First-principles data

| Crystal | Symmetry | System | experiment | Method | Remark | Result |
|---|---|---|---|---|---|---|
| ZnCd3Se4 (zinc cadmium selenide) | P-43m | - | - | PBE0@PBE | - | calculated bandgap energy 2.35 eV |
| MnFe3Pd2Pt2 intermetallic | P4mm | -1.2% uniaxial strain along [001] | - | DFT (PBE) | - | net spin moment 1.76 μB per atom |
| TlBiS2 (thallium bismuth sulfide) | R-3m | - | volume 26.59 Å³/atom (295 K, diffraction) | DFT (PBEsol) | - | mean atomic volume 26.5 Å³/atom |
| O8 Pb2 Te1 W1 | I-4 | on the lattice of Ba2WTeO8 | - | LAK | - | direction-averaged hole mass m_h (harmonic mean) 1.832 m_e |
| Ge2 Sn1 | P3m1 | -2.25% biaxial strain in the (0001) plane | - | DFT (PBE) | - | (0001) out-of-plane strain 1.063 % |
| In1 Sb1 Se1 Te2 | - | 2D form, -0.5% biaxial strain in its plane | - | DFT (PBE) | doubtful | electron affinity 4.80 eV |
| HfSn2SiO8 | Pmmm | -1% biaxial strain in the (001) plane | - | SevenNet-0 (machine-learned potential) | - | mean atomic volume 11.3 Å³/atom |
| Ba1 Ge1 O3 | Amm2 | - | - | MACE-MPA-0 (machine-learned potential) | - | mean atomic volume 14.8 Å³/atom |
| C1 Ge2 Si1 | P3m1 | - | - | rev-vdW-DF2 | - | D(E) averaged from about 0.2 eV below to about 0.2 eV above E_F 0.363 states/eV per atom; ⟨v_F⟩ 6.838 10⁵ m/s |
| ZrCl4 (zirconium chloride) | P2/c | +1.5% biaxial strain in the (010) plane, other dimensions held | - | DFT-LDA | - | calculated direct band gap 3.503 eV |
| KLiTa2O6 | R32 | - | - | HSE06@PBE | - | calculated direct band gap 4.377 eV |
| AgY2Ge2 (silver yttrium germanide) | P4/mbm | +1% biaxial strain in the (100) plane | - | DFT (PBE) | doubtful: the average over energy may be far from the value at the Fermi level itself, and can even change the other way | D(E) averaged from about 0.2 eV below to about 0.2 eV above E_F 0.508 states/eV per atom |
| Pb2TiSnO6 (lead titanium tin oxide) | R3m | - | - | DFT (PBE) | - | cell length a 5.739 Å; lattice parameter c 14.19 Å; D_calc 8.334 g/cm³; mean NN distance 2.089 Å |
| NiSi2 | Fm-3m | - | - | DFT-LDA | - | D(E) averaged from about 0.2 eV below to about 0.2 eV above E_F 0.293 states/eV per atom; ⟨v_F⟩ 6.700 10⁵ m/s |
| In2GaSc2Sb5 | Imm2 | on the lattice of In2GaAl2Sb5 | - | DFT (PBE) | - | calculated bandgap energy 0.61 eV |
| Ba1 C2 Ni1 O6 | C2/m | - | - | PBE+U | - | mean atomic volume 12.5 Å³/atom |